First-principles data

DFT-HSE06 predicts that Pb6Se5 [C2/m] has a density of states within about 0.4 eV of the Fermi level of 0.137 states/eV per atom.

DFT-HSE06 predicts that AgIn$_{2}$PSe$_{2}$ [I$\bar{4}$m2] (-1% biaxial strain in the (001) plane) has a lattice constant a of 4.162 Å, a lattice constant c of 18.82 Å, a density of 5.362 g/cm³, a mean distance to the nearest neighbour of 2.588 Å, a shortest distance from P to its first shell of neighbours of 2.550 Å and a longest distance from P to its first shell of neighbours of 2.550 Å.

PET-OMat-S (machine-learned potential) predicts that TaWMo$_{2}$ [Cmmm] has a bulk modulus of 247 GPa.

PET-MAD-S 1.6 (machine-learned potential) predicts that Cs$_{2}$RbRhF$_{6}$ [R$\bar{3}$] (remark: doubtful) has a volume of 19.7 Å³ per atom.

DFT-HSE06 predicts that Cu$_{3}$AgCl$_{4}$ [I$\bar{4}$2m] (remark: without LO-TO splitting) has a highest zone-center phonon frequency of 225 cm⁻¹.

rSCAN gives V$_{2}$WB$_{6}$ [R$\bar{3}$m] a calculated band gap of 0.00 eV.

vdW-DF-cx gives YAgSe$_{2}$ [C2] a calculated smallest direct gap of 1.710 eV.

PET-OMat-S (machine-learned potential) predicts that HfW$_{2}$Si$_{2}$C$_{5}$ [R3m] has a shear modulus (Hill average) of 59.08 GPa, a Young's modulus (Hill average) of 160.9 GPa, an elastic constant C11 of 300.6 GPa, an elastic constant C12 of 130.9 GPa, an elastic constant C13 of 127.5 GPa and an elastic constant C33 of 384.9 GPa.

DFT-PBEsol predicts that CaZn$_{2}$Al$_{2}$ [Fmmm] has a lattice constant a of 5.766 Å, a lattice constant b of 5.769 Å, a lattice constant c of 11.24 Å, a density of 3.995 g/cm³, a mean distance to the nearest neighbour of 2.635 Å and a mean distance from Al to its 8 nearest neighbours of 2.735 Å.

PET-OMAD-S (machine-learned potential) gives TaHfCN [R3m] a volume of 11.2 Å³ per atom.

DFT-PBEsol gives Ni5Pb [Cmmm] a lowest optical phonon at the zone centre (negative if imaginary) of 107.6 cm⁻¹.

MACE-MPA-0 (machine-learned potential) gives Ni2As [Fm-3m] a shear modulus (Hill average) of 34.99 GPa, a Young's modulus (Hill average) of 97.53 GPa, an elastic constant C11 of 175.8 GPa, an elastic constant C12 of 141.7 GPa, an elastic constant C44 of 56.28 GPa and a Poisson's ratio (Hill average) of 0.394.

GFN1-xTB (tight binding) predicts that r-boron nitride has a volume of 9.2 Å³ per atom. In the lab, BN (F-43m) shows a volume of 5.91 Å³/atom (diffraction).

r2SCAN+D3(BJ) predicts that VSn [Cmmm] has a density of states within about 0.4 eV of the Fermi level of 0.688 states/eV per atom.

HISS predicts that Sc$_{2}$SnTe [R3m] has a calculated band gap of 0.00 eV.

DFT (LDA) predicts that Ta$_{4}$W [R$\bar{3}$m] has a volume of 16.8 Å³ per atom.